Simulation summary

| crystal | space group | case | measured | theory | result |
|---|---|---|---|---|---|
| monoclinic LiH$_{4}$PCO$_{3}$ | No. 14 | ε_[010] = +1.2%, uniaxial | unstrained LiH4PCO3 (P21/c): volume = 9.95 Å³/atom (85 K, diffraction) | HSE06+D3(BJ) | mean atomic volume 9.6 Å3/atom |
| monoclinic Mg$_{2}$Cd$_{2}$TeSe$_{3}$ | No. 6 | - | - | PET-OMAD-S (machine-learned potential) | transverse elastic wave velocity in the polycrystal 1.654 km/s; Debye temperature (elastic) 181.4 K |